Compound & Space group & lab value & Functional & Result \\
\hline
LaOsAl$_{2}$ & Cmcm & - & PBEsol & bulk elastic modulus 85 GPa \\
ThB$_{2}$O$_{5}$ & P2$_{1}$/c & ThB2O5 (C2/c): volume 12.59 Å³/atom (diffraction) & PBE0 & V/N 10.1 A^3/atom \\
Sr$_{3}$(CN$_{2}$)$_{2}$Te & Pnnm & - & HSE06 & calculated E$_{g}$ 3.17 eV \\
In$_{3}$Ga$_{27}$Sn$_{2}$O$_{48}$ & P1 & - & r2SCANh & formation energy -2.02 eV/atom \\